Relaxed structures from a DFT study of interstitial Co in Y3Al5O12 (Ia-3d)

They can include metastable forms and reference structures, such as a clean host or a free molecule. Learned potentials proposed many of the starting structures, and made any amorphous part.

A periodic cell (Al20CoO48Y12, charge +5, atomic moments summing to 1.9 μB), relaxed in r2SCAN with forces of up to 0.38 eV/Å left:
81
Lattice="6.0052 6.0052 -6.0052 6.0052 6.0052 6.0052 6.0052 -6.0052 -6.0052" pbc="T T T"
O 11.569 0.913 -10.033
Al 10.76 -0.595 -9.571
O 13.107 2.197 -8.561
O 10.985 3.397 -8.587
O 9.514 1.3 -8.433
Co 11.283 1.562 -8.236
O 11.588 -0.368 -7.967
Al 12.645 3.749 -7.855
O 8.421 3.362 -7.253
O 7.784 -0.334 -6.609
O 11.361 1.696 -6.509
O 6.581 -4.216 -6.413
O 12.649 4.267 -6.249
Al 9.019 -1.488 -6.055
Al 9.037 4.502 -6.033
Y 8.914 1.515 -5.95
Y 14.957 4.508 -5.933
Al 11.989 6.035 -5.934
O 6.58 1.869 -5.641
O 10.247 -0.345 -5.445
O 7.783 5.65 -5.428
O 13.806 6.416 -5.394
O 5.377 4.522 -5.134
O 8.422 -2.632 -4.795
O 14.382 2.587 -4.81
O 9.612 3.354 -4.804
Y 6.052 -2.899 -4.701
Y 12.019 3.01 -4.515
Al 6.053 3.004 -4.439
O 6.297 -0.6 -4.249
O 12.363 0.576 -4.228
O 11.671 5.401 -4.197
O 8.644 1.174 -3.627
O 15.223 4.726 -3.649
O 9.412 7.221 -3.6
O 4.792 2.434 -3.353
O 13.221 8.416 -3.376
O 7.249 3.607 -3.302
Al 7.443 0.061 -3.092
Y 4.443 0.162 -3.089
Y 10.522 0.018 -3.038
Al 9.055 2.991 -2.992
Al 14.932 2.97 -2.994
Y 7.674 5.922 -3.047
Al 10.564 6.007 -2.992
Y 13.521 6.007 -3.007
O 10.793 2.332 -2.675
O 13.19 3.602 -2.664
O 8.21 -1.421 -2.404
O 2.583 1.225 -2.386
O 9.444 4.775 -2.405
O 6.346 0.55 -1.809
O 11.665 6.679 -1.799
Al 11.977 3.001 -1.567
Y 6.076 2.849 -1.465
Y 12.044 8.986 -1.546
O 8.443 2.603 -1.232
O 3.628 3.383 -1.248
O 9.611 8.716 -1.233
O 4.241 -0.377 -0.643
O 10.238 0.312 -0.604
O 7.768 6.345 -0.633
O 11.399 4.242 -0.452
Al 11.973 6.036 -0.06
Al 8.985 7.51 -0.053
Y 3.035 1.503 -0.038
Al 9.045 1.505 0.004
Y 9.037 4.506 -0.046
Al 6.058 5.912 0.053
O 6.6 4.18 0.301
O 5.379 1.774 0.393
O 10.218 6.405 0.551
O 9.632 2.674 1.217
Al 5.999 3.008 1.483
O 8.695 4.811 2.403
O 4.793 3.675 2.613
Al 3.137 2.959 2.923
Al 8.942 3.062 2.948
Al 7.508 5.987 2.995
O 6.37 5.331 4.203
Al 6.076 6.044 5.857

A periodic cell (Al20CoO48Y12, charge +5, atomic moments summing to 3.8 μB), relaxed in r2SCAN with forces of up to 0.42 eV/Å left:
81
Lattice="6.0052 6.0052 -6.0052 6.0052 6.0052 6.0052 6.0052 -6.0052 -6.0052" pbc="T T T"
O 11.543 0.836 -10.003
Al 10.843 -0.753 -9.575
O 13.015 2.204 -8.556
O 9.516 1.365 -8.354
Co 11.249 1.514 -8.248
Al 12.575 3.791 -7.857
O 8.436 3.38 -7.26
O 7.797 -0.331 -6.643
O 11.355 1.654 -6.52
O 6.573 -4.217 -6.395
O 12.639 4.265 -6.236
Al 9.011 -1.491 -6.057
Al 9.05 4.508 -6.021
Y 8.919 1.507 -5.927
Y 14.939 4.515 -5.942
Al 11.986 6.049 -5.933
O 6.607 1.855 -5.668
O 10.251 -0.362 -5.445
O 7.78 5.643 -5.423
O 13.801 6.425 -5.39
O 5.397 4.466 -5.178
O 8.41 -2.626 -4.789
O 14.388 2.597 -4.803
O 9.633 3.348 -4.809
Y 6.034 -2.882 -4.684
Al 6.081 2.959 -4.452
Y 12.017 3.001 -4.515
O 6.326 -0.556 -4.29
O 12.355 0.592 -4.239
O 11.665 5.419 -4.191
O 8.659 1.167 -3.62
O 15.234 4.756 -3.638
O 9.384 7.231 -3.583
O 4.799 2.465 -3.355
O 13.235 8.427 -3.359
O 7.282 3.573 -3.335
Y 4.452 0.124 -3.079
Al 7.443 0.066 -3.093
Y 10.526 0.014 -3.042
Al 9.065 2.98 -2.988
Al 14.932 2.972 -2.989
Y 7.676 5.895 -3.04
Al 10.553 6.019 -2.988
Y 13.509 6.021 -3.02
O 10.8 2.328 -2.666
O 13.189 3.602 -2.669
O 4.955 -2.391 -2.643
O 8.184 -1.431 -2.404
O 2.593 1.227 -2.387
O 9.449 4.771 -2.407
O 5.638 5.409 -1.959
O 6.344 0.543 -1.808
O 11.658 6.691 -1.804
Al 11.984 3 -1.56
Y 6.072 2.892 -1.465
Y 12.034 8.999 -1.538
O 8.45 2.607 -1.226
O 3.609 3.373 -1.245
O 9.592 8.719 -1.238
O 4.236 -0.355 -0.616
O 10.239 0.305 -0.596
O 7.768 6.348 -0.642
O 11.404 4.249 -0.454
Al 11.981 6.04 -0.068
Al 8.983 7.515 -0.05
Y 3.027 1.51 -0.035
Al 9.047 1.506 0.012
Y 9.04 4.511 -0.044
Al 6.064 5.883 0.049
O 6.63 4.174 0.334
O 5.38 1.789 0.395
O 10.221 6.413 0.547
O 9.638 2.673 1.228
Al 6.009 3.005 1.496
O 8.662 4.844 2.365
O 4.795 3.674 2.619
Al 3.13 2.978 2.926
Al 8.947 3.136 2.932
Al 7.501 6.015 2.984
O 6.377 5.342 4.196
Al 6.077 6.041 5.853

A periodic cell (Al20CoO48Y12, charge +2, atomic moments summing to 2.9 μB), relaxed in r2SCAN:
81
Lattice="6.0052 6.0052 -6.0052 6.0052 6.0052 6.0052 6.0052 -6.0052 -6.0052" pbc="T T T"
O 11.838 0.689 -10.345
O 13.238 2.407 -8.617
O 9.371 0.98 -8.27
Al 10.098 -0.667 -8.077
Al 11.981 2.958 -7.52
O 9.593 -2.301 -7.307
O 8.407 3.339 -7.23
O 7.725 -0.383 -6.576
O 6.668 -4.194 -6.456
O 11.413 1.749 -6.37
O 12.581 4.208 -6.403
Y 14.964 4.467 -6.091
Y 8.946 1.522 -5.951
Al 9.038 4.491 -6.044
Al 8.892 -1.478 -5.866
O 6.563 1.791 -5.63
O 10.2 -0.372 -5.472
O 7.845 5.632 -5.467
O 13.767 6.367 -5.416
O 8.386 -2.692 -4.772
O 14.396 2.635 -4.827
O 9.624 3.376 -4.813
Y 6.075 -2.996 -4.515
Al 5.97 3.033 -4.51
Y 11.976 2.995 -4.533
O 6.385 -0.623 -4.214
O 12.385 0.6 -4.213
O 11.585 5.411 -4.245
Co 16.025 6.6 -4.226
O 8.645 1.207 -3.617
O 15.368 4.818 -3.624
O 9.348 7.214 -3.631
O 7.224 3.603 -3.417
O 13.225 8.365 -3.352
O 4.764 2.449 -3.338
Al 14.951 2.951 -3.085
Y 4.524 -0.004 -3.009
Al 7.515 -0.008 -3.011
Y 10.522 0.001 -3.018
Al 9.008 3.033 -3.049
Y 7.46 6.006 -3.006
Al 10.45 5.999 -3.017
Y 13.367 6.001 -2.997
Al 9.014 8.969 -2.988
O 4.756 -2.481 -2.672
O 13.206 3.619 -2.674
O 10.774 2.393 -2.647
O 8.657 -1.217 -2.408
O 2.648 1.239 -2.398
O 9.351 4.782 -2.402
O 6.404 0.607 -1.791
O 11.581 6.59 -1.785
O 5.757 5.306 -1.713
Y 6.103 2.959 -1.506
Al 11.989 3.016 -1.527
Y 11.983 9.006 -1.494
O 8.376 2.679 -1.273
O 9.626 8.62 -1.222
O 4.223 -0.376 -0.667
O 10.208 0.391 -0.559
O 7.821 6.357 -0.59
O 11.362 4.193 -0.354
Al 0.091 0.002 -0.069
Al 8.893 1.497 -0.15
Al 5.968 -0.022 -0.024
Y 2.996 1.473 -0.009
Y 9.01 4.515 -0.004
Al 6.074 5.997 0.042
Al 11.965 6.009 0.013
Al 9.022 7.495 -0.008
O 5.362 1.799 0.333
O 11.396 10.254 0.349
O 6.655 4.188 0.413
O 10.217 6.371 0.638
O 9.536 2.468 1.241
Al 5.997 2.978 1.506
O 8.65 4.788 2.399
O 4.781 3.598 2.623
Al 8.964 3.045 3.029
Al 7.52 6.013 2.998
O 6.378 5.396 4.192

A periodic cell (Al20CoO48Y12, charge +5, net moment 2 μB), relaxed in HSE06:
81
Lattice="6.0052 6.0052 -6.0052 6.0052 6.0052 6.0052 6.0052 -6.0052 -6.0052" pbc="T T T"
O 11.556 0.934 -10.001
Al 10.762 -0.593 -9.579
O 11.003 3.377 -8.578
O 13.101 2.189 -8.546
O 9.526 1.308 -8.42
Co 11.284 1.567 -8.232
O 11.583 -0.356 -7.977
Al 12.662 3.754 -7.856
O 8.409 3.363 -7.252
O 7.787 -0.334 -6.606
O 11.366 1.691 -6.549
O 6.577 -4.214 -6.408
O 12.653 4.261 -6.247
Al 9.026 -1.488 -6.048
Y 8.909 1.516 -5.952
Al 9.033 4.503 -6.038
Y 14.956 4.511 -5.93
Al 11.989 6.03 -5.933
O 6.581 1.877 -5.646
O 10.245 -0.338 -5.439
O 7.781 5.659 -5.43
O 13.812 6.414 -5.392
O 5.38 4.532 -5.127
O 8.42 -2.641 -4.794
O 14.382 2.594 -4.811
O 9.616 3.349 -4.815
Y 6.049 -2.903 -4.689
Y 12.02 3.015 -4.514
Al 6.056 3.009 -4.439
O 6.29 -0.606 -4.245
O 12.361 0.579 -4.231
O 11.681 5.398 -4.19
O 8.645 1.17 -3.632
O 15.223 4.733 -3.648
O 9.409 7.214 -3.599
O 13.215 8.411 -3.372
O 4.799 2.437 -3.35
O 7.247 3.612 -3.298
Y 10.523 0.025 -3.052
Al 7.441 0.061 -3.097
Y 4.448 0.171 -3.091
Al 9.056 2.993 -2.994
Al 14.932 2.974 -2.99
Y 7.661 5.928 -3.044
Al 10.564 6.005 -2.992
Y 13.529 6.006 -3.005
O 10.797 2.335 -2.683
O 13.184 3.603 -2.671
O 8.211 -1.418 -2.406
O 2.586 1.223 -2.391
O 9.437 4.78 -2.406
O 6.343 0.546 -1.815
O 11.672 6.674 -1.803
Al 11.977 2.999 -1.566
Y 12.044 8.981 -1.55
Y 6.081 2.835 -1.471
O 8.444 2.604 -1.232
O 3.624 3.379 -1.242
O 9.612 8.72 -1.23
O 4.235 -0.373 -0.638
O 10.237 0.308 -0.604
O 7.77 6.331 -0.623
O 11.398 4.237 -0.448
Al 11.971 6.031 -0.06
Al 8.981 7.512 -0.053
Y 3.039 1.504 -0.042
Al 9.047 1.506 0.008
Y 9.041 4.502 -0.046
Al 6.057 5.9 0.063
O 6.595 4.171 0.297
O 5.382 1.773 0.389
O 10.215 6.402 0.549
O 9.623 2.688 1.213
Al 5.998 3.001 1.483
O 8.699 4.816 2.41
O 4.796 3.669 2.617
Al 3.143 2.953 2.922
Al 8.928 3.062 2.946
Al 7.507 5.99 2.992
O 6.362 5.333 4.192
Al 6.078 6.045 5.84

A periodic cell (Al20CoO48Y12, charge +4, net moment 1 μB), relaxed in HSE06 with forces of up to 0.13 eV/Å left:
81
Lattice="6.0052 6.0052 -6.0052 6.0052 6.0052 6.0052 6.0052 -6.0052 -6.0052" pbc="T T T"
O 11.514 0.787 -10.098
Al 10.842 -0.817 -9.671
O 13.097 2.233 -8.616
O 10.838 3.29 -8.627
O 9.42 1.235 -8.388
Co 11.143 1.369 -8.391
O 11.548 -0.446 -8.029
Al 12.184 3.213 -7.476
O 8.391 3.36 -7.222
O 7.795 -0.356 -6.599
O 11.425 1.775 -6.607
O 6.607 -4.193 -6.369
O 12.659 4.286 -6.284
Al 9.042 -1.488 -6.044
Al 9.02 4.508 -6.02
Y 14.926 4.508 -6.043
Al 12.008 6.047 -5.96
Y 8.927 1.501 -5.932
O 6.613 1.817 -5.658
O 10.253 -0.324 -5.455
O 7.788 5.67 -5.408
O 13.808 6.415 -5.403
O 5.411 4.403 -5.241
O 8.433 -2.626 -4.79
O 14.351 2.594 -4.826
O 9.628 3.357 -4.803
Y 6.08 -2.888 -4.597
Al 6.103 2.933 -4.455
Y 12.011 3.024 -4.454
O 6.323 -0.612 -4.203
O 12.36 0.607 -4.231
O 11.681 5.403 -4.203
O 15.229 4.708 -3.7
O 8.618 1.201 -3.618
O 9.415 7.235 -3.594
O 4.811 2.464 -3.358
O 13.225 8.411 -3.365
O 7.241 3.633 -3.314
Y 4.477 0.139 -3.056
Al 7.489 -0.009 -3.014
Y 10.487 -0.005 -3.02
Al 9.052 2.991 -2.982
Al 14.931 2.97 -3.003
Y 7.676 5.962 -3.02
Al 10.572 6.023 -2.997
Y 13.548 5.99 -3.011
O 10.802 2.352 -2.645
O 13.184 3.602 -2.645
O 8.566 -1.274 -2.413
O 2.605 1.226 -2.401
O 9.443 4.793 -2.404
O 6.357 0.601 -1.8
O 11.687 6.652 -1.797
Y 6.084 2.867 -1.465
Al 11.984 3.004 -1.516
Y 12.038 8.982 -1.536
O 8.445 2.621 -1.218
O 3.623 3.372 -1.244
O 9.628 8.674 -1.22
O 4.236 -0.386 -0.642
O 10.257 0.326 -0.572
O 7.775 6.338 -0.634
O 11.404 4.237 -0.4
Y 3.044 1.517 -0.019
Al 9.05 1.507 0.019
Y 9.048 4.499 -0.022
Al 11.998 6.012 -0.041
Al 8.996 7.5 -0.033
Al 6.05 5.951 0.064
O 6.594 4.198 0.305
O 5.389 1.784 0.387
O 10.227 6.396 0.582
O 9.607 2.68 1.217
Al 6.015 3.008 1.488
O 8.689 4.822 2.417
O 4.83 3.647 2.626
Al 3.119 3.014 2.957
Al 8.934 3.062 2.963
Al 7.502 6.005 2.989
O 6.369 5.361 4.204
Al 6.078 6.067 5.864

A periodic cell (Al20CoO48Y12, charge +3, net moment 4 μB), relaxed in HSE06 with forces of up to 0.27 eV/Å left:
81
Lattice="6.0052 6.0052 -6.0052 6.0052 6.0052 6.0052 6.0052 -6.0052 -6.0052" pbc="T T T"
O 11.621 0.622 -10.159
Al 10.941 -0.986 -9.709
O 13.248 2.383 -8.659
Co 10.931 1.186 -8.396
O 9.227 1.295 -8.308
Al 12.164 3.142 -7.506
O 8.369 3.413 -7.207
O 7.788 -0.379 -6.604
O 11.479 1.741 -6.576
O 6.617 -4.178 -6.368
O 12.641 4.269 -6.328
Y 14.913 4.511 -6.054
Al 9.043 -1.482 -6.047
Al 9.026 4.526 -6.007
Y 8.912 1.511 -5.93
O 6.632 1.769 -5.691
O 10.254 -0.314 -5.468
O 7.807 5.679 -5.397
O 13.792 6.412 -5.407
O 5.435 4.296 -5.322
O 8.442 -2.608 -4.803
O 14.36 2.603 -4.822
O 9.642 3.361 -4.81
Y 6.083 -2.899 -4.562
Al 6.138 2.862 -4.48
Y 12.004 3.012 -4.482
O 6.342 -0.602 -4.205
O 12.367 0.615 -4.209
O 11.668 5.4 -4.223
O 15.272 4.73 -3.702
O 8.616 1.22 -3.617
O 9.434 7.242 -3.604
O 4.824 2.505 -3.37
O 7.258 3.615 -3.36
O 13.19 8.457 -3.37
Al 7.494 0.005 -3.005
Y 10.488 0.007 -2.997
Y 4.488 0.077 -3.024
Al 9.053 3.003 -2.986
Al 14.936 2.979 -3.009
Y 7.673 6.01 -3.015
Al 10.568 6.02 -3.009
Y 13.533 5.984 -3.023
O 13.188 3.606 -2.654
O 4.822 -2.608 -2.625
O 10.801 2.367 -2.642
O 8.608 -1.214 -2.397
O 2.631 1.23 -2.403
O 9.434 4.797 -2.409
O 5.589 5.378 -2.026
O 6.357 0.625 -1.803
O 11.68 6.635 -1.803
Y 6.072 2.932 -1.466
Al 11.991 3.012 -1.514
Y 12.013 9.008 -1.533
O 8.445 2.634 -1.208
O 3.613 3.375 -1.25
O 9.647 8.679 -1.204
O 4.236 -0.365 -0.636
O 10.248 0.332 -0.554
O 7.795 6.347 -0.636
O 11.392 4.227 -0.386
Al 12.074 0.083 -0.072
Al 5.999 0.042 0.024
Y 3.041 1.53 -0.009
Al 9.039 1.506 0.029
Y 9.047 4.501 -0.009
Al 12.003 5.99 -0.045
Al 9.013 7.508 -0.023
Al 6.06 5.979 0.077
O 6.601 4.223 0.331
O 5.389 1.806 0.373
O 10.235 6.395 0.596
O 9.604 2.659 1.246
Al 5.983 3.032 1.491
O 8.662 4.836 2.408
O 4.799 3.664 2.633
Al 3.053 3.025 2.978
Al 8.907 3.101 2.983
Al 7.499 6.023 3.015
O 6.364 5.396 4.232

A periodic cell (Al20CoO48Y12, charge +2, net moment 3 μB), relaxed in HSE06 with forces of up to 0.13 eV/Å left:
81
Lattice="6.0052 6.0052 -6.0052 6.0052 6.0052 6.0052 6.0052 -6.0052 -6.0052" pbc="T T T"
O 11.654 0.612 -10.196
Al 10.926 -0.943 -9.684
O 13.248 2.408 -8.652
Co 11 1.222 -8.405
O 9.168 1.333 -8.31
Al 12.137 3.156 -7.504
O 8.338 3.454 -7.193
O 7.78 -0.39 -6.597
O 11.488 1.77 -6.532
O 6.621 -4.176 -6.369
O 12.648 4.276 -6.323
Al 6.066 -5.92 -6.057
Al 9.038 -1.487 -6.05
Y 8.931 1.515 -6.004
Al 9.028 4.53 -5.993
Y 14.914 4.511 -6.048
O 6.627 1.772 -5.7
O 10.256 -0.324 -5.485
O 7.816 5.683 -5.391
O 13.798 6.42 -5.405
O 5.423 4.298 -5.305
O 8.438 -2.607 -4.803
O 14.361 2.593 -4.823
O 9.655 3.354 -4.819
Y 6.061 -2.909 -4.546
Al 6.124 2.859 -4.481
Y 12.007 3.009 -4.49
O 6.35 -0.595 -4.215
O 12.367 0.603 -4.21
O 11.671 5.409 -4.223
O 15.268 4.716 -3.705
O 8.631 1.207 -3.626
O 9.429 7.243 -3.597
O 4.82 2.472 -3.37
O 7.286 3.571 -3.383
O 13.163 8.475 -3.376
Y 4.489 0.013 -2.998
Al 7.496 0.009 -3.01
Y 10.487 0.007 -3.005
Al 9.054 2.989 -3
Al 14.944 2.961 -3.012
Y 7.655 5.993 -3.014
Al 10.57 6.02 -3.01
Y 13.564 6.009 -3.001
O 13.195 3.591 -2.654
O 4.816 -2.467 -2.613
O 10.804 2.365 -2.641
O 8.609 -1.21 -2.394
O 2.634 1.208 -2.404
O 9.435 4.792 -2.419
O 5.643 5.275 -2.034
O 6.363 0.617 -1.8
O 11.675 6.634 -1.797
Y 6.068 2.952 -1.482
Al 11.996 3.011 -1.514
Y 12.014 9.016 -1.535
O 3.597 3.365 -1.251
O 8.45 2.633 -1.208
O 9.649 8.679 -1.2
O 4.237 -0.354 -0.611
O 10.246 0.332 -0.556
O 7.796 6.35 -0.645
O 11.391 4.223 -0.385
Al 6.006 0.05 0.031
Y 3.039 1.531 -0.008
Al 9.045 1.508 0.03
Y 9.037 4.497 0
Al 12.003 5.991 -0.04
Al 9.015 7.503 -0.024
Al 6.053 5.983 0.054
O 6.604 4.228 0.332
O 5.386 1.817 0.367
O 10.228 6.382 0.596
O 9.623 2.657 1.243
Al 5.969 3.045 1.486
O 8.641 4.813 2.4
O 4.783 3.671 2.63
Al 3.038 3.026 2.981
Al 8.911 3.062 3.009
Al 7.496 6.006 3.014
O 6.354 5.402 4.241

A periodic cell (Al20CoO48Y12, charge +1, net moment 2 μB), relaxed in HSE06:
81
Lattice="6.0052 6.0052 -6.0052 6.0052 6.0052 6.0052 6.0052 -6.0052 -6.0052" pbc="T T T"
O 11.629 0.177 -10.154
Co 10.673 1.732 -9.932
Al 10.477 -0.309 -8.845
O 13.268 2.409 -8.665
O 9.416 1.088 -8.372
Al 12.002 2.965 -7.547
O 8.427 3.373 -7.221
O 7.803 -0.391 -6.578
O 11.411 1.775 -6.391
O 12.581 4.191 -6.405
O 6.575 -4.169 -6.226
Al 9.093 -1.473 -6.031
Y 9.02 1.502 -5.994
Al 9.019 4.507 -6
Y 15.001 4.49 -5.99
Al 6.01 5.963 -5.997
Al 11.997 5.974 -6.003
O 6.627 1.808 -5.654
O 10.251 -0.339 -5.381
O 7.813 5.647 -5.414
O 13.767 6.331 -5.4
O 8.571 -2.598 -4.78
O 14.374 2.613 -4.784
O 9.621 3.369 -4.797
Y 6.418 -2.594 -4.536
Al 6 3.002 -4.504
Y 12 2.997 -4.5
O 6.404 -0.445 -4.205
O 12.37 0.627 -4.194
O 11.636 5.378 -4.213
O 8.667 1.233 -3.612
O 15.296 4.696 -3.596
O 9.387 7.211 -3.598
O 4.791 2.391 -3.362
O 7.216 3.606 -3.381
O 13.191 8.389 -3.306
Y 10.507 0.011 -2.99
Y 4.495 0.062 -3.008
Al 7.535 0.078 -2.951
Al 9.007 3.009 -3.015
Al 14.965 2.965 -2.987
Y 7.522 5.992 -2.981
Al 10.511 5.991 -3.004
Y 13.492 5.984 -2.998
Al 9.074 8.994 -2.959
O 4.805 -2.455 -2.771
O 10.783 2.39 -2.61
O 13.185 3.57 -2.595
O 8.628 -1.197 -2.397
O 9.371 4.79 -2.394
O 2.626 1.231 -2.346
O 6.365 0.618 -1.765
O 11.638 6.61 -1.793
O 5.688 5.297 -1.689
Y 6.038 2.976 -1.476
Al 11.97 2.985 -1.454
Y 11.98 8.998 -1.481
O 8.375 2.634 -1.254
O 3.631 3.38 -1.226
O 9.61 8.635 -1.196
O 4.219 -0.374 -0.628
O 10.2 0.386 -0.563
O 7.793 6.372 -0.601
O 11.396 4.256 -0.345
Y 3.038 1.493 0.019
Al 8.913 1.487 -0.041
Y 9.002 4.526 -0.03
Al 6.029 5.996 0.044
Al 11.996 6.076 -0.028
Al 8.992 7.508 0.012
O 11.376 10.175 0.33
O 5.396 1.779 0.392
O 6.637 4.2 0.42
O 10.219 6.391 0.611
O 9.288 2.7 1.191
Al 6.003 2.992 1.527
O 8.625 4.866 2.438
O 4.811 3.619 2.672
Al 8.859 3.137 3.014
Al 7.485 6.055 3.036
O 6.362 5.44 4.241

A periodic cell (Al20CoO48Y12, net moment 1 μB), relaxed in HSE06 with forces of up to 0.14 eV/Å left:
81
Lattice="6.0052 6.0052 -6.0052 6.0052 6.0052 6.0052 6.0052 -6.0052 -6.0052" pbc="T T T"
O 11.695 0.225 -10.187
Co 10.761 1.786 -10.094
Al 10.473 -0.119 -8.877
O 13.304 2.426 -8.637
O 9.283 1.113 -8.255
Al 11.999 2.961 -7.56
O 8.4 3.386 -7.195
O 7.781 -0.429 -6.533
O 11.418 1.78 -6.383
O 12.588 4.191 -6.408
O 6.701 -4.178 -6.343
Al 9.096 -1.484 -6.018
Y 8.995 1.496 -5.984
Al 9.034 4.506 -5.994
Y 15.033 4.504 -5.985
Al 6.044 5.994 -6.009
Al 12.015 5.979 -6.005
O 6.622 1.8 -5.64
O 10.249 -0.335 -5.375
O 7.842 5.65 -5.409
O 13.785 6.326 -5.406
O 8.6 -2.625 -4.775
O 14.403 2.638 -4.787
O 9.63 3.366 -4.79
Y 6.399 -2.677 -4.564
Al 6.01 3.015 -4.5
Y 12.01 3.004 -4.514
O 6.391 -0.474 -4.188
O 12.385 0.632 -4.197
O 11.635 5.384 -4.217
O 8.665 1.231 -3.595
O 15.345 4.749 -3.579
O 9.406 7.213 -3.585
O 4.805 2.4 -3.365
O 7.227 3.609 -3.371
O 13.173 8.386 -3.297
Y 4.501 0.022 -2.998
Y 10.518 0.016 -2.986
Al 7.532 0.06 -2.952
Al 2.995 2.994 -2.991
Al 9.017 3.009 -3.002
Y 7.524 6.014 -2.976
Al 10.517 5.987 -2.995
Y 13.497 5.975 -2.984
Al 9.082 9.001 -2.959
O 4.778 -2.444 -2.721
O 10.802 2.398 -2.623
O 13.208 3.597 -2.625
O 8.648 -1.191 -2.39
O 2.657 1.237 -2.38
O 9.374 4.789 -2.39
O 6.373 0.623 -1.763
O 11.642 6.596 -1.776
O 5.662 5.351 -1.712
Y 6.031 3 -1.487
Al 12.002 2.993 -1.479
Y 11.994 9 -1.478
O 8.399 2.631 -1.237
O 3.641 3.376 -1.22
O 9.635 8.638 -1.189
O 4.235 -0.375 -0.623
O 10.223 0.388 -0.592
O 7.802 6.377 -0.591
O 11.388 4.239 -0.365
Y 3.052 1.491 0.004
Al 8.954 1.491 -0.009
Y 9.006 4.518 -0.005
Al 6.024 6.01 0.032
Al 11.999 6.049 -0.006
Al 9.006 7.513 0.015
O 11.4 10.189 0.331
O 5.417 1.787 0.386
O 6.624 4.213 0.404
O 10.219 6.382 0.619
O 9.24 2.71 1.231
Al 6.012 3 1.526
O 8.624 4.844 2.459
O 4.822 3.632 2.674
Al 7.503 6.057 3.033
Al 8.886 3.074 3.051
O 6.376 5.44 4.234

A periodic cell (Al20CoO48Y12, charge +3), relaxed in HSE06 with forces of up to 0.20 eV/Å left:
81
Lattice="6.0052 6.0052 -6.0052 6.0052 6.0052 6.0052 6.0052 -6.0052 -6.0052" pbc="T T T"
O 11.553 0.757 -10.189
Al 10.829 -0.769 -9.674
O 13.14 2.262 -8.605
O 10.852 3.313 -8.629
O 9.391 1.239 -8.37
Co 11.197 1.373 -8.408
Al 12.172 3.193 -7.459
O 8.38 3.385 -7.221
O 7.788 -0.366 -6.586
O 11.412 1.794 -6.556
O 6.619 -4.182 -6.385
O 12.662 4.293 -6.291
Al 9.037 -1.49 -6.038
Y 8.961 1.503 -5.993
Al 9.015 4.511 -6.015
Y 14.927 4.507 -6.043
O 6.612 1.816 -5.668
O 10.257 -0.337 -5.461
O 7.792 5.669 -5.402
O 13.808 6.419 -5.402
O 5.394 4.385 -5.24
O 8.429 -2.628 -4.788
O 14.35 2.589 -4.827
O 9.624 3.361 -4.804
Y 6.072 -2.902 -4.59
Al 6.088 2.922 -4.459
Y 12.002 3.018 -4.46
O 6.326 -0.609 -4.203
O 12.366 0.592 -4.216
O 11.682 5.407 -4.207
O 15.236 4.695 -3.701
O 8.625 1.197 -3.62
O 9.423 7.233 -3.594
O 4.806 2.431 -3.357
O 13.208 8.426 -3.371
O 7.245 3.613 -3.33
Al 7.49 -0.003 -3.015
Y 10.486 -0.007 -3.015
Y 4.476 0.103 -3.042
Al 9.044 2.984 -2.994
Al 14.934 2.96 -3.009
Y 7.67 5.957 -3.034
Al 10.578 6.019 -2.995
Y 13.579 6.012 -2.998
O 10.798 2.358 -2.645
O 13.191 3.597 -2.646
O 8.571 -1.265 -2.412
O 2.611 1.214 -2.397
O 9.441 4.791 -2.408
O 5.579 5.548 -2.043
O 6.361 0.607 -1.795
O 11.689 6.651 -1.793
Y 6.07 2.894 -1.474
Al 11.986 3.012 -1.52
Y 12.038 9 -1.534
O 8.437 2.626 -1.22
O 3.616 3.371 -1.243
O 9.635 8.673 -1.211
O 4.236 -0.383 -0.634
O 10.24 0.329 -0.589
O 7.779 6.343 -0.635
O 11.399 4.235 -0.397
Al 12.059 0.088 -0.088
Al 6.006 0.047 0.047
Y 3.034 1.515 -0.016
Al 9.044 1.508 0.012
Y 9.041 4.5 -0.014
Al 12.001 6.012 -0.035
Al 8.999 7.498 -0.03
Al 6.044 5.979 0.052
O 6.589 4.212 0.304
O 5.386 1.795 0.379
O 10.225 6.39 0.586
O 9.611 2.676 1.209
Al 6.004 3.021 1.485
O 8.681 4.8 2.425
O 4.814 3.646 2.627
Al 3.086 3.005 2.973
Al 8.951 3.014 2.978
Al 7.502 5.989 3.007
O 6.362 5.373 4.233
